Simulation summary

[DFT-PBE] wurtzite AlAs (space group P63mc), (10-10) surface, 10.4 Å film: E_vac − E_VBM = 5.2 eV [observed: AlAs (F-43m): ionisation energy 6 eV]
[DFT-PBEsol] CSi4 (space group I-4m2): mean atomic volume = 16 Å³/atom
[DFT (r2SCAN)] Ce4IrRuFe2Si4 (space group I-42m) (remark: doubtful): net magnetization = 0.2 μB/atom
[DFT-PBE] AsInNi6 (space group P4/mmm), neutral indium on the arsenic site, 32-atom supercell, referenced to the pure elements: energy of formation = 0.9 eV
[DFT-PBE] ScInN2, (010) film, about 9 Å thick, with Ga for the outermost Sc: EA = 4.3 eV
[DFT-PBE] Te (space group P3121) (remark: doubtful: the k-mesh, or the interpolation on it, may be too coarse): cell length a = 4.583 Å, c = 5.892 Å [observed: a = 4.457, c = 5.927 Å (hexagonal)]
[DFT-PBE] AgCeCuGe2 (space group I-4m2), (100) surface, 4.2 Å thick layer: spin polarisation in the vicinity of the Fermi level = 71.83 %, max. atomic spin moment ms = 0.833 Bohr magnetons
[DFT (LDA)] Ni2PdPtSi4Ti4 (space group Pm) (remark: doubtful: it includes the strain energy of another functional's geometry): formation energy = -0.9 eV atom⁻¹
[DFT-PBEsol] macedonite (O3PbTi), neutral lead on the titanium site, 30-atom supercell, referenced to the pure elements (remark: doubtful): energy of formation = 7.8 eV
[DFT-PBEsol] AgLi2P (space group P63/mmc), (0001) surface, 7.7 Å thick layer: γ_surf = 0.5 J/m^2
[DFT (LDA)] PbSeTeZn (space group R3m), nanosheet, N = 2 layers (remark: doubtful): E_vac − E_VBM = 5.6 eV
[DFT-PBEsol] PdPt3Sb4Sc4 (space group P-43m): bulk modulus K = 121 GPa
[DFT-PBEsol] Ga3In2P5 (space group R3m), (11-20) surface, 5.9 Å thick layer: γ_surf = 0.8 J/m^2
[DFT-PBEsol] Co3NiSi8 (space group I4/mmm), germanium substituting for silicon, dopant: Ge, 12.5% (remark: doubtful): DOS within ~0.4 eV of EF = 0.263 states/eV per atom
[DFT-PBEsol] Sn2SiGe3 (space group Cm), (010) surface, 4.3 Å film, hydrogen-capped: EA = 3.3 eV
[DFT-PBE] beta-N4Sn3, (0001) surface, 6.9 Å thick layer: average nearest-neighbor distance = 2.016 Å, vertical distance between the film's topmost and bottommost nuclei = 5.977 Å, smallest interatomic separation = 1.979 Å
[DFT (r2SCAN)] 2H-GaSb, (11-20) surface, 8.6 Å thick layer: E_vac − E_VBM = 5.0 eV [observed: GaSb (F-43m): ionisation energy 4.8 eV (photoemission threshold)]
[DFT (r2SCAN)] Ge2Si3 (space group C2/m), (001) surface, H-passivated thin film, t = 5.4 Å: E_vac − E_VBM = 5.4 eV
[DFT (r2SCAN)] OsSe2 (space group Pa-3), (001) surface, 11.9 Å thick layer: EA = 4.7 eV
[r2SCAN+rVV10] BiGeInTe4, zirconium substituting for bismuth in a sheet, in-plane biaxial strain ε = +1%, substitution fraction 1/4 (remark: doubtful): cell spin magnetic moment = 0.333 Bohr magnetons, max. atomic spin moment ms = 0.037 Bohr magnetons
[SCAN] zinc-blende CdTe, (110) surface, 11.7 Å thick layer: E_vac − E_VBM = 5.5 eV [observed: ionisation energy 5.78 eV ((110) face, photothreshold)]
[DFT (LDA)] Mg2CdSe2S (space group Cmc21): mh* (harmonic average over directions) = 0.468 m0, mixing enthalpy with respect to Cmc21 Cd3Se2S and Cmc21 Mg3Se2S = 5.070 meV atom⁻¹
[r2SCAN+D3(BJ)] KS2Y (space group R-3m), (11-20) surface, 8.1 Å thick layer: E_vac − E_VBM = 4.9 eV
[hybrid DFT (HSE06)] zinc-blende AsGa (space group F-43m), (110) surface, 8.0 Å thick layer: calculated direct band gap = 2.045 eV [observed: bulk AsGa (zincblende, F-43m): band gap 1.43 eV]
[DFT-PBEsol] In (space group Fm-3m), Ag substituting for In, 1 in 27: cell length a = 4.648 Å, average bond length at the dopant site (12 nearest neighbors) = 3.220 Å, per-atom volume change ΔV/V0 = -1.346 %
[DFT-PBE] AlO2Rb (space group Pna21): mean atomic volume = 16 Å³/atom [observed: AlO2Rb (Fd-3m): volume 15.47 Å³/atom (diffraction)]
[DFT (r2SCAN)] BrCl3Li4 (space group C2/m), (010) surface, 3.6 Å thick layer: EA = 1.4 eV
[DFT-PBE] Co3GaNbTa (space group P-6m2): cell length a = 4.906 Å, c = 7.671 Å, volumetric mass density = 10.81 g/cm3, average nearest-neighbor distance = 2.500 Å, average distance from Nb to its 16 nearest neighbors = 2.863 Å
[DFT-PBE] CoNiGeSi (space group P21), (100) surface, 9.1 Å film: γ_surf = 0.9 J/m^2
[optB88-vdW] alpha-quartz SiO2 (space group P3121) (remark: doubtful: it includes the strain energy of another functional's geometry): formation energy = -2.8 eV atom⁻¹ [observed: formation enthalpy -217.5 kcal/mol, or -3.144 eV/atom (quartz, 298 K)]
[DFT-PBEsol] GeSi2Sn (space group P3m1): cell length a = 4.062 Å, c = 6.731 Å
[HSE06@PBE] B2NP (space group P-4m2): calculated band gap Eg = 1.3 eV